DFT results

crystal, space group, case, method, remark, result, observed
PbCl2, Fm-3m, "neutral Pb vacancy, 24-atom cell", r2SCAN, "doubtful: the moment doesn't fit the electron count, so bands are partly filled on this k-mesh", total magnetic moment per cell 1.777 μB; largest on-site spin moment 0.120 μB, -
Li5NCl2, R-3m, "(11-20) surface, 9.0 Å film", MACE-MPA-0 (machine-learned potential), -, E_surf 0.5 J/m2, -
AlPt, "P4/mmm, tetragonal", "(110) surface plane, 13.7 Å film", WC, -, density of electronic states g(E) within roughly 0.2 eV on either side of the Fermi level 0.332 states/eV per atom, -
anhydrite II (calcium sulfate), -, "(100) surface plane, 7.0 Å film", PBEsol, -, E_vac − E_VBM 7.5 eV, -
Au₂P₃, "C2/m, monoclinic", -, SevenNet-l3i5 (machine-learned potential), -, ΔHf -0.1 eV/atom, formation enthalpy -23.3 kcal/mol (298 K)
TlCu₂S₂, "I4/mmm, tetragonal", -, WC, doubtful: it includes the strain energy of another functional's geometry, ΔHf -0.3 eV/atom, -
cesium hexafluorosilicate, "Fm3̄m, cubic", -, AM05, -, me* 0.51 m_0, -
chalcopyrite silver gallium sulfide, "I4̄2d, tetragonal", "(110) surface plane, 4.1 Å film", PBE+D3(BJ), -, calculated Eg (direct) 2.644 eV, bulk AgGaS2 (I-42d): band gap 2.73 eV
InScYN₃, "I4mm, tetragonal", "(110) surface plane, 4.7 Å film", PBEsol, -, electron affinity χ 3.0 eV, -
C14 Laves phase Co₂Ta, -, "(101̄0) surface plane, 12.4 Å film", PBE, -, work function φ 4.3 eV, -
Mo2S2SeTe, P3m1, "neutral Te interstitial, 24-atom cell, from the pure elements", PBEsol, doubtful: it includes the strain energy of another functional's geometry, formation energy 3.3 eV, -
Rb2CO3, P63/mcm, "(10-11) surface, 4.1 Å film", PBEsol, -, E_vac − E_VBM 3.5 eV, -
MgHg4S5, R3m, "(11-20) surface, 6.3 Å film", PBE, -, E_surf 0.3 J/m2, -
SnSi₂Ge₃, "P3m1, trigonal", "(112̄0) surface plane, 6.1 Å film, hydrogen-capped", PBEsol, -, excess energy per unit surface area vs. the bulk and free H₂ molecules 0.270 J/m2, -
tetragonal scheelite bismuth vanadate, "I4₁/a, tetragonal", "(001) surface plane, 8.7 Å film", PBEsol, -, E_surf 0.5 J/m2, -
Pt2Cd3InZn2, I4mm, -, PET-MAD-S 1.6 (machine-learned potential), -, volume per atom 18 Å³ per atom, -
Zn₂NiCuS₈, "P1̄, triclinic", -, revTPSS, doubtful: it includes the strain energy of another functional's geometry, alloy formation enthalpy from the P21/c parent compounds NiZnS₄ and CuZnS₄ -3.419 meV per atom, -
LiAlH4, P-43m, "(110) surface, 14.2 Å film", AM05, -, calculated Eg 3.4 eV, -
GaZr₂, "I4/mcm, tetragonal", -, PBE, doubtful: it includes the strain energy of another functional's geometry, ΔHf -0.5 eV/atom, "formation enthalpy -160.2 kJ/mol (powder, high-temperature direct synthesis calorimetry)"
rubidium bromide, "Pm3̄m, cubic", "(110) surface plane, 16.8 Å film", LDA, -, calculated Eg 3.7 eV, "bulk RbBr (rocksalt, Fm-3m): band gap 7.4 eV"
Ge₂SeS, -, ultrathin sheet, r2SCAN, -, E_vac − E_VBM 4.8 eV, -
Ag₄BrClI₂, "I4mm, tetragonal", -, vdW-DF-C09, -, volume per atom 27 Å³ per atom, -
Nb₂Ta₂SeS₃Te₄, -, ultrathin sheet, PBE+rVV10L, doubtful: it includes the strain energy of another functional's geometry, E_mix (reference: TaNbSe₂Te₂ and TaNbS₂Te₂ sheets of the same type) -0.888 meV per atom, -
CdPbTe₂, "R3̄m, rhombohedral", "neutral Cd on the Te site, 28-atom cell", PBEsol, -, density of electronic states g(E) within roughly 0.4 eV on either side of the Fermi level 0.250 states/eV per atom, -
Bi₄Se₃SI₄, "Pm, monoclinic", -, PET-MAD-S 1.6 (machine-learned potential), -, shear modulus (VRH average) 6.26 GPa; isotropic Young's modulus in the Voigt–Reuss–Hill (VRH) scheme 16.22 GPa; Γ-point frequency of the computational cell's topmost phonon branch 285.6 1/cm; Poisson's ratio (Hill) 0.295; longitudinal wave speed cL in a polycrystal 1.822 km/s; vt (polycrystal) 0.983 km/s, -
NiAgCu2, P4mm, "(110) surface, 3.8 Å film", r2SCAN, -, E_surf 1.6 J/m2, -
AuSn2, Pbca, "(100) surface, 10.6 Å film", r2SCAN, -, calculated Eg 0.0 eV, "bulk AuSn2 (Pbca): band gap 0 eV (a metal, no gap)"
Ga₄Ag₄S₆TeSe, "P1, triclinic", -, PBEsol+D3(BJ), -, me* 0.10 m_0, -
ZnHgCd₂Se₄, "P1, triclinic", "substitutional Cu impurity at the Hg site, 1 in 4", HSE06, -, calculated widest gap in the density of states around EF 0.806 eV; calculated HOMO-LUMO energy gap ΔEHL 0.000 eV; total magnetic moment per cell 0.998 μB; largest on-site spin moment 0.188 μB, -
CaLiP, "P31m, trigonal", "neutral vacancy on the P sublattice (next to 3 Ca and 6 Li), 27-atom cell, from the pure elements", MACE-MPA-0 (machine-learned potential), -, formation energy 3.8 eV, -
Ga₂InAl₅P₂As₆, "Pm, monoclinic", -, GFN1-xTB (tight binding), -, B0 65 GPa, -
pyrite-type palladium diselenide, -, "neutral vacancy on the Se sublattice, 24-atom cell", r2SCAN, -, "avg. 1NN radial relaxation around the defect (+ outward, − inward) 0.019 angstrom; maximum atomic displacement in the host lattice 0.143 angstrom", -